DFT results

| Compound | Symmetry | Case | lab value | Functional | Remark | Result |
|---|---|---|---|---|---|---|
| PbGe₃Si₂N₈ | Pm | under uniaxial strain of -1.2% in the [010] direction | - | DFT (PBE) | - | mean electron mass 0.34 m_e |
| ZnTl₂Cl₄ | P2₁ | using the Tl₂ZnBr₄ cell parameters | - | HSE06@PBE | - | calculated band gap 4.91 eV |
| 3C-SiC | F-43m | - | hole mass = 0.45 m_e (3C) | optB88-vdW | - | hole mass (harmonic mean over directions) 0.508 m_e |
| alpha-Sn | - | - | Debye temperature = 210 K (gray, calorimetric, low-temperature limit); Sn (I41/amd): Poisson's ratio = 0.36, Vickers hardness = 5 kgf/mm² (typical value), longitudinal speed of sound = 3380 m/s (293 K), transverse speed of sound = 1670 m/s, or 1.67 km/s (298 K, rolled) | DFT-LDA | - | Poisson's ratio (Hill average) 0.247; Vickers hardness (empirical estimate) 4.185 GPa; longitudinal speed of sound in a polycrystal 3.717 km/s; transverse speed of sound in a polycrystal 2.153 km/s; elastic Debye temperature 221.9 K |
| TiSi₂ | Fm3̄m | - | - | DFT (PBE) | - | lowest optical phonon at the zone centre (negative if imaginary) 191.7 cm⁻¹ |
| ScGaO₃ | I4/mcm | - | - | MACE-MPA-0 (machine-learned potential) | - | volume 12.3 Å³/atom |
| CdZn3O4 | Cm | - | CdZn3O4 (alloy, P63mc): band gap = 2.46 eV (film, near-band-edge luminescence) | DFT (PBEsol) | - | calculated band gap 0.24 eV |
| Zr₃STe₅ | P3m1 | - | - | PBE+D3(BJ) | - | density of states within about 0.2 eV of the Fermi level 0.307 states/eV per atom |
| Ni | - | - | volume = 10.94 Å³/atom (293 K, diffraction) | DFT (PBE) | - | volume 11.0 Å³/atom |
| Co3Cu4Al5 | Cmm2 | - | - | SevenNet-0 (machine-learned potential) | - | energy of formation -0.06 eV/atom |
| InScY₆N₈ | C2/m | - | - | DFT-LDA | - | energy of formation -1.84 eV/atom |
| ReTaSe₄ | P6̄m2 | at 1.5 gigapascals | - | optB88-vdW | - | density of states within about 0.2 eV of the Fermi level 0.773 states/eV per atom |
| Pb₂SeTe | R3̄m | - | - | DFT (PBE) | - | elastic constant C44 39.05 GPa; Poisson's ratio (Hill average) 0.250; longitudinal speed of sound in a polycrystal 3.107 km/s; transverse speed of sound in a polycrystal 1.794 km/s; elastic Debye temperature 185.9 K |
| cubic RuO₄ | - | - | - | rev-vdW-DF2 | - | calculated smallest direct gap 2.348 eV |
| L10 GaTi | - | (001)-plane biaxial strain: -1.2% | - | DFT (r2SCAN) | - | volume 15.3 Å³/atom |
| HgMgSe2 | P3m1 | - | - | DFT (PBEsol) | - | bulk modulus 49 GPa |
| CuNaS | P4/nmm | - | - | DFT-LDA | doubtful: the gap is so narrow that the bands may be inverted | mean electron mass 0.09 m_e |
| Al | Fm-3m | -3.6% biaxial strain in the (110) plane | - | DFT (PBE) | - | density of states at the Fermi level 0.389 states/eV per atom; mean Fermi velocity 14.70 10⁵ m/s; mean in-plane stress, positive in tension -4.607 GPa |
| hcp Cu | - | - | - | DFT (PBEsol) | - | density of states within about 0.2 eV of the Fermi level 0.322 states/eV per atom; mean Fermi velocity 9.676 10⁵ m/s |
| CdTa2O6 | P42/mnm | on the lattice of MgTa2O6 | - | hybrid DFT (HSE06) | - | calculated smallest direct gap 4.586 eV |
| NiCo₂Si₆ | P3̄m1 | under uniaxial strain of +2.4% in the [0001] direction | - | DFT (PBE) | - | mean transverse strain -0.495 % |
| SnTiPb₂O₆ | P4/mmm | - | - | SevenNet-l3i5 (machine-learned potential) | - | bulk modulus 156 GPa |
| Al₆CuRu₂ | C2/m | applied [010]–[100] shear of +1.5% | - | WC+SOC | - | density of states within about 0.2 eV of the Fermi level 0.211 states/eV per atom |
| Fe₂SbTe | P6̄m2 | under uniaxial strain of +1.6% in the [0001] direction | - | DFT (PBEsol) | - | calculated band gap 0.00 eV |
| InSb₂AlN₄ | P4̄m2 | - | - | DFT-LDA | - | volume 15.3 Å³/atom |
| LaB₆ | Pm3̄m | - | bulk modulus = 170 GPa (200 K, from elastic constants) | AM05 | - | bulk modulus 180 GPa |
| SnCdO2 | P21/m | - | - | PBE+D3(BJ) | - | mean distance from the Cd site to its 4 nearest neighbours 2.306 Å |
| TeO2 | P43212 | +0.8% biaxial strain in the (001) plane | - | DFT (PBE) | - | energy relative to the unstrained cell 0.158 meV/atom; mean in-plane stress, positive in tension 0.503 GPa |
| Nb₂TiZrSi₄ | Pmm2 | - | - | PET-OMat-S (machine-learned potential) | without LO-TO splitting | top optical phonon 389 cm-1 |
| Ta2WMoP4 | Pmm2 | - | - | PET-OMAD-S (machine-learned potential) | - | energy of formation -0.81 eV/atom |
| Zn₂SeTe | P3m1 | - | - | SevenNet-0 (machine-learned potential) | - | elastic constant C44 11.53 GPa; Poisson's ratio (Hill average) 0.359; longitudinal speed of sound in a polycrystal 3.514 km/s; transverse speed of sound in a polycrystal 1.649 km/s; elastic Debye temperature 185.1 K |
| BiTi₂LaO₆ | R32 | - | - | DFT (r2SCAN) | - | density of states within about 0.2 eV of the Fermi level 0.401 states/eV per atom |